DFT results

CuSbS2 [C2/c, #15], (001) surface, film 5.3 angstroms in thickness / r²SCAN / E_surf: 0.14 J/m2
Pb6Se5Te [P-3m1, #164] / PBEsol / theoretical highest occupied to lowest unoccupied eigenvalue gap: 0.199 eV
Cd8SeSTe6 [Pm, #6] / r²SCAN / average electron effective mass: 0.10 m₀
OsCl4 [Cmmm, #65] / HSE06+D3(BJ) / theoretical largest energy gap near the Fermi level: 2.025 eV / theoretical highest occupied to lowest unoccupied eigenvalue gap: 2.025 eV / largest local magnetic moment (spin contribution): 1.270 μB
RbLiBr2 [Immm, #71] / PBEsol / atomic volume: 30.6 Å3/atom; vs experiment: RbLiBr2 (Cmcm): volume 31.56 Å³/atom (diffraction)
Ga6As5Sb [P3m1], neutral O interstitial, 36-atom cell, from the pure elements / HSE06 (remark: doubtful: it includes the strain energy of another functional's geometry) / formation energy E_f: -0.98 eV
Cd2GeAs4 [Pnma] / LDA / formation energy from the elements: -0.04 eV/atom
FeIn2O4 [I41/amd, #141], antimony incorporated on the iron sublattice, 1 out of 4 / HSE06 (remark: doubtful: it includes the strain energy of another functional's geometry) / energy of substitution: 3.20 eV
Co2Ag2Cu [R3m, #160], (11-20) surface, film 4.0 angstroms in thickness / PBEsol / DOS within ~0.2 eV of EF: 0.912 states/eV per atom / degree of spin polarisation around EF: -66.98 % / largest local magnetic moment (spin contribution): 1.929 μB
Ba3Au2Zn2As4 [P-3m1], neutral Ba vacancy (next to 6 As and 6 Au), 33-atom cell / HSE06 / theoretical highest occupied to lowest unoccupied eigenvalue gap: 0.000 eV
GaAl3As3Sb [P3m1, #156], neutral aluminum-on-antimony antisite defect, 32-atom supercell / r²SCAN / average nearest-neighbor outward relaxation at the defect site: -0.039 Å / maximum atomic displacement in the host lattice: 0.108 Å
Ba3LaS4 [P2/c, #13], neutral barium vacancy defect (site 3 of 3), supercell size: 32 atoms, reference: pure elements / TM (remark: doubtful: it includes the strain energy of another functional's geometry) / formation energy E_f: 3.00 eV